DFT results

[HSE06] ScAgCuSi in F-43m, No. 216 (remark: without LO-TO splitting): highest zone-center phonon frequency = 247 cm⁻¹
[HISS] zircon-type ScVO4 in I4_1/amd, No. 141 (remark: without LO-TO splitting): highest zone-center phonon frequency = 996 cm⁻¹ [experiment: highest zone-centre phonon 914.2 cm⁻¹ (powder, Raman)]
[PET-OMat-S (machine-learned potential)] BaRu2C2 in I4/mmm, on the lattice of BaFe2C2 (remark: without LO-TO splitting): highest zone-center phonon frequency = 596 cm⁻¹
[r2SCAN] Cu2IrMg in P4/mmm (remark: without LO-TO splitting): highest zone-center phonon frequency = 329 cm⁻¹
[PET-OMat-S+D3(BJ) (machine-learned potential)] Sr2H4SeS3 in Cm, No. 8, -3% strain along the [001] axis, no transverse cell relaxation (remark: without LO-TO splitting): highest zone-center phonon frequency = 2615 cm⁻¹
[HSE06] Au2AgZn in P4/mmm, No. 123 (remark: without LO-TO splitting): highest zone-center phonon frequency = 166 cm⁻¹
[PBEsol] Zn2SnTe2Se2 in P2 (remark: without LO-TO splitting): highest zone-center phonon frequency = 212 cm⁻¹
[r2SCAN] Sr4Mg2Sb3As in Cm, No. 8 (remark: without LO-TO splitting): highest zone-center phonon frequency = 259 cm⁻¹
[PBEsol] Y3SbTe2 in P-3m1, No. 164 (remark: without LO-TO splitting): highest zone-center phonon frequency = 183 cm⁻¹
[r2SCAN] CdHg2Zn3S6 in Pmm2, No. 25 (remark: without LO-TO splitting): highest zone-center phonon frequency = 314 cm⁻¹
[PBEsol] ReB2 in P6_3/mmc, No. 194 (remark: without LO-TO splitting): highest zone-center phonon frequency = 850 cm⁻¹
[AM05] MnHfF6 in Fm-3m, No. 225 (remark: without LO-TO splitting): highest zone-center phonon frequency = 649 cm⁻¹